First-principles data

Within r²SCAN+rVV10, tetragonal Cd2 Ge1 S4 in I-42m, no. 121 is found to have a magnetic moment of 0.00 μB per atom.

trigonal B1 Cl1 Hf1 in P-3m1, no. 164 was studied in DFT (r2SCAN), where its ρ equals 7.93 g/cm³, its decomposition energy ΔEd (compound minus competing phases) equals 76 meV/atom, its E_coh per atom equals 6.06 eV atom⁻¹ and its D(EF) equals 0.20 per eV per atom.

Within hybrid DFT (HSE06), tetragonal Be2 Cu1 Ga1 S4 in I-4, no. 82 is found to have a ΔHf of -0.95 eV atom⁻¹.

Within PBEsol, quasi-harmonic to first order, hexagonal As2 Au3 Ca3 Sn1 in P-62m, no. 189 is found to have an orientationally averaged linear TEC α at T = 300 K (GGA-PBEsol) of 20.0 10⁻⁶/K and a thermodynamic Gruneisen parameter γth from PBEsol at T = 300 K of 2.36.

Within DFT (r2SCAN), B2 TaRu in Pm-3m (remark: the magnetic order is undecided) is found to have an energy change from FM to the most stable non-FM ordering of 4 meV per magnetic atom.

Cu2ZnGeTe4 in I-4 was studied in r²SCAN+rVV10, where its volume per atom equals 26.8 Å3/atom.

cubic Cl6 Ga2 Pt1 in Fm-3m, no. 225 was studied in rev-vdW-DF2, where its ρ equals 4.15 g/cm³ and its decomposition energy ΔEd (compound minus competing phases) equals 319 meV/atom.

orthorhombic F4 Hf3 O4 in Cmmm, no. 65 was studied in a learned potential, on a structure that the potential relaxed and DFT didn't, where its MLIP-relaxed volume (no DFT relaxation) equals 13.46 Å3/atom, its formation energy from a machine-learning potential on its own relaxed structure without DFT relaxation equals -3.939 eV atom⁻¹ and its MLIP energy above competing phases (MLIP-relaxed structure, no DFT relaxation) equals 31 meV/atom.

Within DFT (r2SCAN), triclinic Hg2 O8 Te2 W1 in P-1, no. 2 is found to have a volume per atom of 18.9 Å3/atom.

tetragonal Li2BeH4 (lithium tetrahydroberyllate) in I-4, no. 82 was studied in DD-RSH-CAM, where its calculated Eg^dir − Eg (DD-RSH-CAM) equals 0.65 eV.

monoclinic ordered Hg0.5Zn0.5F2 in P2/c, no. 13 was studied in hybrid DFT (HSE06), where its calculated bandgap equals 3.83 eV.

Within the Bethe-Salpeter equation (on r²SCAN's bands), orthorhombic SiCl2 (silicon dichloride) in Pnma, no. 62 is found to have an Eb^BSE (lowest singlet exciton) of 1.104 eV, an energy separation from S1 to the first bright excitonic state of 1 meV, a total oscillator strength f_tot of the first bright exciton of 1.61 per nm³, a first bright exciton's oscillator strength in its most strongly absorbed polarisation of 4.8 per nm³ and a singlet–triplet exchange splitting of the lowest exciton of 230.0 meV.

Within r²SCAN+rVV10, monoclinic K2(HTeO3)2·H2O in P21, no. 4 is found to have a ΔHf of -1.30 eV atom⁻¹.

Within hybrid DFT (HSE06), orthorhombic Cs1 Hf2 O6 Sc1 in Imm2, no. 44 is found to have a calculated min. direct gap of 6.23 eV.

rhombohedral Ba1 Li4 P2 in R-3m, no. 166 was studied in Boltzmann equation in r²SCAN, where its directionally averaged lattice thermal conductivity κL at 300 K from the r2SCAN phonon BTE equals 3.13 W/m·K.

Li5Cu2Si2 in P-3m1 was studied in r²SCAN+rVV10, where its ρ equals 3.05 g/cm³, its decomposition energy ΔEd (compound minus competing phases) equals -18 meV/atom, its E_coh per atom equals 3.16 eV atom⁻¹ and its D(EF) equals 0.13 per eV per atom.

Within time-dependent LDA, monoclinic Pt1 W3 in P21/m, no. 11 is found to have a main EELS peak energy (TDDFT) of 26.3 eV.

Within DFT (r2SCAN), Ni2H in R-3m is found to have a ΔHf of 0.06 eV atom⁻¹. In the lab, NiH0.5 (alloy) shows a formation enthalpy of -2.2 kJ/mol (298 K, calorimetry).

cubic Al1 Ca1 H6 Na1 in F-43m, no. 216 was studied in QSGW, where its minimum vertical gap Eg,dir in qsGW equals 5.47 eV.

YAlGeO5 in Pbam was studied in an optimally tuned hybrid (PBE-based, with a spin-orbit correction), where its min. direct gap minus Eg (optimally tuned hybrid DFT) equals 0.00 eV.

Within r²SCAN+rVV10, tetragonal Hg1 Sn1 Te4 Tl2 in I-42m, no. 121 is found to have a volume per atom of 32.7 Å3/atom. When it is measured, the volume is 31.54 Å³/atom (175 K, diffraction).

Within DFT (r2SCAN), hexagonal ThTe (thorium monotelluride) in P63/mmc, no. 194 is found to have a volume per atom of 31.7 Å3/atom. As measured, ThTe (Pm-3m) has a volume of 28.27 Å³/atom (diffraction).

Within r²SCAN+rVV10, trigonal Bi1 Cl2 Lu2 in P-3m1, no. 164 is found to have a ρ of 7.82 g/cm³, a decomposition energy ΔEd (compound minus competing phases) of 183 meV/atom, an E_coh per atom of 4.46 eV atom⁻¹ and a D(EF) of 0.34 per eV per atom.

NaCl-type praseodymium phosphide was studied in DFT (r2SCAN) (remark: 4f levels left out), where its electron m*_cond at n = 10²⁰ cm⁻³ and 300 K equals 0.18 m₀, its conductivity effective mass at a hole concentration of 10²⁰ cm⁻³ and 300 K equals 0.29 m₀, its complexity factor Nv*K* at an electron doping level of 10²⁰ cm⁻³ and T = 300 K equals 3.7, its p-type Fermi surface complexity factor Nv*K* at 10²⁰ cm⁻³ and 300 K equals 3.0 and its thermopower of the undoped material at 300 K agreed on by both scattering models equals -4 μV K⁻¹.

Within r²SCAN+rVV10, from the optical spectrum, trigonal ordered AgTe1.5S0.5 in P-3m1, no. 164 is found to have a ħω_p (Drude) of 2.44 eV.

Within DFT (r2SCAN), monoclinic WOBr3 (tungsten oxytribromide) in C2/m, no. 12 is found to have a ρ of 5.39 g/cm³, a decomposition energy ΔEd (compound minus competing phases) of -9 meV/atom and an E_coh per atom of 4.05 eV atom⁻¹. In experiments on WOBr3 (phase not stated), the density is 5.87 g/cm³.

Within DFT (r2SCAN), tetragonal Hf3 Te2 in I4/mmm, no. 139 is found to have an electron-phonon resistivity at 300 K along the direction of highest conductivity of 42.70 uOhm cm.

hexagonal B2 Ir3 Lu1 in P6/mmm, no. 191 was studied in DFT (r2SCAN), where its ΔHf equals -0.73 eV atom⁻¹.

hexagonal B5 Ru2 W1 in P-6m2, no. 187 was studied in B3LYP, where its magnetic moment equals 0.00 μB per atom.

K2LiAlH6 in Fm-3m was studied in DFT (r2SCAN), where its ΔHf equals -0.36 eV atom⁻¹.

Within DFT (r2SCAN), orthorhombic F6 Pb1 Ra2 in Immm, no. 71 (remark: without LO-TO splitting) is found to have an ω_max(Γ) of 304 cm⁻¹.

Within r²SCAN+rVV10, tetragonal Cl6 Cs2 Mn1 Sn1 in P4/mbm, no. 127 (remark: or more) is found to have a maximum eigenvalue of the hole effective-mass tensor of 50 m₀.